Ba3 Cd1 Pd3 Si2 Zn3 (Cm)
functional: DFT (r2SCAN)
bulk modulus: 52 GPa

Cr2S3Se (P3m1), at 8 GPa
functional: LDA+U
atomic volume: 14.2 Å³/atom

Sb2 Se2 Te1 (R-3m), under uniaxial strain of -1% in the [0001] direction
functional: rev-vdW-DF2
strain-induced change in total energy: 0.323 meV atom⁻¹
stress along the uniaxial loading direction (positive for tension): -0.330 GPa

D022 VPd3 (I4/mmm), +2% biaxial strain in the (001) plane
functional: hybrid DFT (HSE06)
remark: doubtful: the cells may be in different spin or electronic states, so their differences needn't come from the stated change
atomic volume: 15.0 Å³/atom
measured: unstrained VPd3 (I4/mmm): volume = 14.34 Å³/atom (diffraction)

Al6 Ir1 Rh1 Ti1 (P4mm)
functional: WC
remark: doubtful: it includes the strain energy of another functional's geometry
formation energy from the elements: -0.46 eV atom⁻¹

C5 Mo2 Si3 (R3m)
functional: rev-vdW-DF2
remark: doubtful: it includes the strain energy of another functional's geometry
formation energy from the elements: 0.07 eV atom⁻¹

Zr8Si3Ge (P422)
functional: DFT (r2SCAN)
softest optical mode frequency at q = 0 (negative if unstable): 135.9 1/cm

Hf2 Ir1 Pd1 (Fm-3m), in the unit cell of Hf2MnIr
functional: DFT (LDA)
remark: doubtful
mean carrier speed at the Fermi energy: 5.434 10⁵ m/s

Ga1 O3 Si1 (P-31m)
functional: BEEF-vdW
remark: without LO-TO splitting
highest optical phonon frequency at Γ: 780 1/cm

Ba2TeI2 (R-3m)
functional: rVV10
bulk modulus: 18 GPa

Ca1 Fe1 O1 Se1 (P21)
functional: BLYP+U
magnetization M: 0.00 μB/atom

t-zirconia
functional: DFT (LDA)
atomic volume: 10.7 Å³/atom
measured: volume = 11.13 Å³/atom (diffraction)

Zr2RuHg (P4/mmm)
functional: PET-MAD-S 1.6 (machine-learned potential)
modulus of rigidity (Hill average): 21.39 GPa
Young's modulus E in the Hill approximation: 60.51 GPa
elastic tensor component C11: 184.8 GPa
elastic tensor component C12: 83.78 GPa
elastic tensor component C13: 93.94 GPa
elastic tensor component C33: 151.5 GPa

chalcopyrite AgTlSe2, (100) biaxial strain, ε = -2.25%
functional: AM05
softest optical mode frequency at q = 0 (negative if unstable): 20.11 1/cm

NaLuSb2O6 (R3)
functional: DFT-PBEsol
remark: doubtful: two programs disagree under PBEsol
εs: 23.1

Ba1 La1 Pd2 Sb2 (P-3m1)
functional: vdW-DF3-opt2
electronic DOS in a window of about ±0.2 eV centered on the Fermi energy: 0.362 states/eV per atom

VWP2 (P-3m1)
functional: PET-OMat-S (machine-learned potential)
softest optical mode frequency at q = 0 (negative if unstable): 177.0 1/cm

Ga1 In1 Li2 Se4 (I-4)
functional: DFT (r2SCAN)
softest optical mode frequency at q = 0 (negative if unstable): 69.71 1/cm

Ba2Mg3Ag (R-3m)
functional: DFT (r2SCAN)
atomic volume: 31.7 Å³/atom

aluminum monoxide (Imm2)
functional: DFT (r2SCAN)
εs: 6.5

Al1 La1 S1 Se1 (Pm), (001) biaxial strain, ε = +0.8%
functional: DFT (LDA)
calculated minimum direct band gap: 0.821 eV

Al2 In1 N3 (P3m1), under uniaxial strain of -1.5% in the [0001] direction
functional: DFT (r2SCAN)
strain-induced change in total energy: 3.246 meV atom⁻¹
stress along the uniaxial loading direction (positive for tension): -5.583 GPa

Cl3 Rb1 V1 (P63/mmc)
functional: DFT (r2SCAN)
remark: not the ground state
maximum spin magnetic moment on a single atom: 2.611 Bohr magnetons
measured: ordered moment = 2.3 μB (for V, extrapolated to 0 K)

ordered Fe3Sn0.5Ge0.5 (P4/mmm), in the unit cell of Fe6GaGe
functional: DFT (r2SCAN)
remark: without LO-TO splitting
highest optical phonon frequency at Γ: 324 1/cm